## FeCo6Pt7 (P4/mmm), pressurized to 10 GPa
vdW-DF-cx results
net moment: 1.17 μB per atom

## Cs2TlMnF6 (Fm-3m)
MS2 results
net moment: 0.40 μB per atom

## CoPtNi6 (Pmm2)
DFT-LDA results
net moment: 0.71 μB per atom

## Bi2AlRuO6 (R3)
rSCAN results
net moment: 0.10 μB per atom

## RuCoSnAl (P4mm)
TPSS results
net moment: 0.11 μB per atom

## Fe6ZnSi (P2/m), +1.6% axial strain in the [100] direction
DFT (PBE) results
net moment: 1.67 μB per atom

## Ba2HfRuO6 (P4/mmm), biaxial ε_∥ = +0.8%, (001) plane
DFT-LDA results
remark: not the ground state
net moment: 0.00 μB per atom

## SmLaSb2Te2 (P4mm), +1.5% biaxial strain in the (100) plane
DFT (PBEsol) results
net moment: 0.87 μB per atom

## BaMnAsBi (I4/mmm)
DFT-LDA results
net moment: 0.00 μB per atom

## Sr2IrO2S2 (Imm2)
DFT (PBE) results
net moment: 0.04 μB per atom

## VTaO4 (Cmmm), -0.5% biaxial strain in the (100) plane
DFT-LDA results
net moment: 0.33 μB per atom

## WVS4 (P-6m2)
r2SCAN+D3(BJ) results
net moment: 0.16 μB per atom

## Fe3Pt2Ni5 (C2/m), biaxial ε_∥ = +3%, (001) plane
DFT-LDA results
net moment: 1.22 μB per atom

## L10 FeNi (P4/mmm)
SCAN results
net moment: 1.76 μB per atom
experiment: Fe0.5Ni0.5 (alloy, Fm-3m): saturation moment per atom = 1.69 μB (experimental value quoted from Swartzendruber et al.)

## gamma′-tetranickel nitride, biaxial ε_∥ = -0.5%, (110) plane
DFT-LDA results
net moment: 0.21 μB per atom

## Sr3Fe2O5 (Immm)
DFT-LDA results
net moment: 0.50 μB per atom

## Ta5Fe4Si4 (I4/m)
DFT (PBE) results
net moment: 0.00 μB per atom

## EuGa2Ge4 (Cmcm)
PBE+U results
net moment: 1.00 μB per atom

## Na2RuO3 (C2/m)
DFT-LDA results
net moment: 0.18 μB per atom

## Na3LiV8O16 (Pm)
PBE+U results
net moment: 0.43 μB per atom

## Mg7CuO8 (P2/m)
DFT-LDA results
net moment: 0.06 μB per atom

## MnRhB2P2 (Pm)
r2SCAN meta-GGA results
net moment: 0.37 μB per atom

## RhCo (P-3m1)
DFT (PBEsol) results
net moment: 0.00 μB per atom

## LaMnSi (P4/nmm), ferromagnetically ordered
r2SCAN meta-GGA results
net moment: 0.62 μB per atom
experiment: LaMnSi (PbFCl type, P4/nmm): saturation moment per atom = 0.08 μB

## HfVSe4, atomically thin sheet, uniaxial ε = -1% along the shortest lattice translation
DFT (PBE) results
net moment: 0.20 μB per atom

## half-Heusler MnCoSb
DFT-LDA results
net moment: 0.95 μB per atom
experiment: saturation moment per atom = 1.33 μB (C1b)

## rhombohedral BiFeO3 (R3c), -2% biaxial strain in the (10-10) plane
DFT (PBE) results
remark: not the ground state
net moment: 0.74 μB per atom
experiment: BiFeO3 (perovskite): saturation moment per atom = 0.01 μB (in a saturating field, 5 K, weak ferromagnetism of canted antiferromagnet, epitaxial film, SQUID magnetometry)

## Mg2CdFeO4 (P4/mmm), pressurized to 10 GPa
revTPSS results
net moment: 0.38 μB per atom

## Na3Cr2SbO6 (C2/m)
r2SCAN meta-GGA results
net moment: 0.00 μB per atom

## W2MoReSe8 (P3m1)
LAK results
net moment: 0.08 μB per atom

## VPd3Ni2SiGe2 (Pm), biaxial ε_∥ = +2.4%, (001) plane
revPBE results
net moment: 0.19 μB per atom

## Li2CoCl4 (Cmmm), +1.5% axial strain in the [010] direction
DFT (PBE) results
net moment: 0.43 μB per atom
experiment: unstrained Li2CoCl4 (Cmmm): saturation moment per atom = 0.34 μB (powder, in a saturating field, 2.5 K, SQUID magnetisation at 70 kOe)